DFT results

* thallium bromide (11-20) surface in P6<sub>3</sub>/mmc, t<sub>film</sub> = 11.2 Å: r²SCAN+rVV10+SOC VBM depth below vacuum 5.27 eV
* antimony selenide in P2<sub>1</sub>/c, 2D form, 2 layers thick: r²SCAN+D3(BJ) VBM depth below vacuum 5.42 eV [observed: Sb2Se3 (orthorhombic, Pbnm setting, Pnma): ionisation energy 5.13 eV ((100) face, XPS valence band edge and secondary electron cut-off)]
* IrSiTe (100) surface in P2<sub>1</sub>/c, t<sub>film</sub> = 11.5 Å: hybrid DFT (HSE06) VBM depth below vacuum 5.43 eV
* In<sub>2</sub>AlAs<sub>3</sub> (10-10) surface in P6<sub>3</sub>mc, t<sub>film</sub> = 3.6 Å: hybrid DFT (HSE06) VBM depth below vacuum 5.54 eV